DFT results

GGA-PBE run on Na₂SO (No. 157), +2% biaxial strain in the (0001) plane finished: calculated VBM–CBM gap = 1.07 eV
PET-OMat-S (machine-learned potential) run on ordered Nb₀.₂₅Ta₀.₇₅Si (No. 25) finished: atomic volume = 16.1 Å³/atom
GGA-PBE run on GaAlN2 (Cm) finished: formation energy = -0.93 eV per atom
GGA-PBEsol run on MgNd (P4/mmm), -2% biaxial strain in the (001) plane finished: unit cell dimension a = 3.752 angstrom, length of lattice vector c = 4.094 angstrom, density = 4.856 g/cc, nearest-neighbor distance averaged over all atoms = 3.351 angstrom, shortest Mg nearest-neighbour distance = 3.351 angstrom, longest Mg–neighbour distance in the first coordination sphere = 3.351 angstrom
optB88-vdW run on AlTaC₂ (No. 186) finished: atomic volume = 13.1 Å³/atom
DFT-LDA run on CaF2-type NiSi₂ finished: N(E) within ~0.2 eV of E_F = 0.299 states/eV per atom, avg. Fermi velocity v_F = 6.955 10⁵ m/s
GGA-PBE run on Li2SrNb2O7 (I4/mmm), +2% biaxial strain in the (001) plane finished: atomic volume = 12.3 Å³/atom; vs experiment: unstrained Li2SrNb2O7 (I4/mmm): volume = 11.76 Å³/atom (diffraction)
GGA-PBEsol run on ordered Sc₀.₆₂₅In₀.₂₅Ga₀.₁₂₅N (No. 8), +0.75% uniaxial strain along [100] finished: unit cell dimension a = 21.02 angstrom, cell parameter along the b axis = 3.176 angstrom, length of lattice vector c = 5.493 angstrom, density = 5.792 g/cc, nearest-neighbor distance averaged over all atoms = 2.216 angstrom, shortest N nearest-neighbour distance = 2.164 angstrom
GGA-PBE run on NaNbS₂ (No. 194) finished: atomic volume = 18.2 Å³/atom; vs experiment: volume = 17.81 Å³/atom (diffraction)
r²SCAN run on ZrNbO₄ (No. 115), +0.75% biaxial strain in the (001) plane finished: atomic volume = 11.0 Å³/atom
r²SCAN run on SiSn (I-4m2) finished: N(E) within ~0.2 eV of E_F = 0.376 states/eV per atom, avg. Fermi velocity v_F = 12.87 10⁵ m/s
PBE+D3(BJ) run on ordered BiSbSe₁.₅Te₁.₅ (No. 8), at 4.5 GPa finished: unit cell dimension a = 18.95 angstrom, cell parameter along the b axis = 4.103 angstrom, length of lattice vector c = 7.104 angstrom, density = 7.763 g/cc, nearest-neighbor distance averaged over all atoms = 2.876 angstrom
r²SCAN0 run on GeSi₂O₆ (No. 5) finished: calculated VBM–CBM gap = 7.68 eV
GGA-PBEsol run on Pt₃Pd (No. 65) finished: formation energy = -0.03 eV per atom
r²SCAN+rVV10 run on HfNbTi₂Si₄ (No. 47), +2% biaxial strain in the (001) plane finished: N(E) within ~0.2 eV of E_F = 0.533 states/eV per atom
HSE run on PtTe₂, atomically thin sheet finished: calculated VBM–CBM gap = 1.13 eV